First-principles data

Q: What does GLLB-SC give for AuK2P (space group Cmcm)?
A: The calculated bandgap is 2.24 eV.

Q: What does DFT-r2SCAN give for Ge2Ni2Sc (space group I4/mmm) (remark: without LO-TO splitting)?
A: The maximum zone-center phonon frequency (no LO-TO splitting) is 277 cm^-1.

Task: estimate the G0W0+BSE result for fluorite-type SrCl2 (space group Fm-3m).
Answer: binding energy of the first direct exciton 0.764 eV and 589 nm refractive index with excitonic contributions included 1.775
Experimentally, it has a refractive index of 1.6.

Q: What does DD-r2SCANH give for Mg3S3Se2Zn2 (space group R3m)?
A: The calculated bandgap is 3.92 eV.

Q: What does PET-OMAD-S (machine-learned potential) give for Hg4MgSeTe4 (space group R3m)?
A: The G_Hill is 10.48 GPa, the Young's modulus (Voigt–Reuss–Hill average) is 29.01 GPa, the elastic modulus C11 is 61.02 GPa, the elastic modulus C12 is 34.98 GPa, the elastic modulus C13 is 30.07 GPa and the elastic modulus C33 is 62.67 GPa.

Task: estimate the DFT-HSE06 result for KNa2P (space group Fm-3m).
Answer: mean atomic volume 23.3 A^3/atom

Task: estimate the GFN1-xTB (tight binding) result for Cu2ZnCl4 (space group I-42m).
Answer: CBM effective mass 0.71 m0

Task: estimate the HSE06+D3 result for bcc F6S (space group Im-3m).
Answer: ρ_calc 2.518 g/cc, average distance from each atom to its closest neighbor 1.563 Å, smallest first-neighbour distance of sulfur 1.563 Å and maximum first-shell bond length around sulfur 1.563 Å
In experiments on F6S (phase not stated), the density is 2.863 g/cm³ (77.95 K).

Task: estimate the B1WC result for NaPPtS4 (space group I4/mcm).
Answer: calculated lowest direct bandgap 2.834 eV

Task: estimate the DFT-HSE06 result for Ga2GeRb2Si (space group P-6m2) (+3% biaxial strain in the (0001) plane).
Answer: εzz (z normal to the (0001) plane) -0.568 %

Q: What does DFT-PBEsol give for F6SbTl (space group C2/m) (remark: without LO-TO splitting)?
A: The maximum zone-center phonon frequency (no LO-TO splitting) is 614 cm^-1.

Q: What does DFT-PBEsol give for Mg2S5Se3Zn6 (space group P3m1)?
A: The calculated lowest direct bandgap is 1.603 eV.

Q: What does PET-OMat-S (machine-learned potential) give for GaPTi2 (space group Cmcm)?
A: The B0 is 120 GPa.

Q: What does DFT-r2SCAN give for Be2Hg2S5Zn (space group I-4m2) (-1.2% uniaxial strain along [110])?
A: The lowest Γ-point phonon frequency excluding acoustic modes (imaginary reported as negative) is 18.98 cm^-1, the direction-averaged optical dielectric constant is 6.520 and the directionally averaged long-wavelength refractive index is 2.553.

Task: estimate the DFT-PBEsol result for KS2Tl (space group I4/mcm).
Answer: formation energy per atom -0.65 eV/atom

Task: estimate the RS-DDH result for orthorhombic LaScO3 (space group Pnma) (+0.8% biaxial strain in the (001) plane).
Answer: calculated lowest direct bandgap 6.336 eV
Experiment gives unstrained LaScO3 (Pnma) a band gap of 6.0 eV (onset of optical conductivity).

Task: estimate the rVV10 result for ClSbSr4Te2 (space group I4/mmm).
Answer: direction-averaged hole mass mh (harmonic mean) 0.427 m0

Task: estimate the DFT-PBEsol result for Lu2NS (space group P63/mmc).
Answer: elastic modulus C33 279.3 GPa, elastic modulus C44 116.9 GPa, Poisson's ratio (Hill) 0.208, aggregate compressional wave velocity VP 5.163 km/s, polycrystalline shear wave velocity 3.134 km/s and Debye characteristic temperature from elastic data 410.8 K

Q: What does DFT-PBEsol give for MgGa2PbN4 (space group I-42m)?
A: The B0 is 144 GPa.

Q: What does DFT (LDA) give for Ag3PSe4 (space group Pmn21)?
A: The calculated lowest direct bandgap is 0.400 eV.

Task: estimate the PET-OMat-S (machine-learned potential) result for Mg2N2Zr (space group P-3m1) (-3% uniaxial strain along [0001], other dimensions held) (remark: without LO-TO splitting).
Answer: maximum zone-center phonon frequency (no LO-TO splitting) 476 cm^-1

Task: estimate the TPSS result for AgZnZr4 (space group P4/mmm) (remark: doubtful: it includes the strain energy of another functional's geometry).
Answer: formation energy per atom -0.15 eV/atom

Q: What does PBEsol+SOC give for MoAu3 (space group P63/mmc) (on the lattice of MoIr3)?
A: The density of states within about 0.2 eV of the Fermi energy is 0.992 states/eV per atom.

Task: estimate the PET-MAD-S 1.6 (machine-learned potential) result for BiLaO6Ra2 (space group R-3) (remark: doubtful: the cell is unstable against strain in DFT).
Answer: G_Hill 53.59 GPa, Young's modulus (Voigt–Reuss–Hill average) 138.7 GPa, elastic modulus C11 194.2 GPa, elastic modulus C12 78.70 GPa, elastic modulus C13 77.38 GPa and elastic modulus C33 157.3 GPa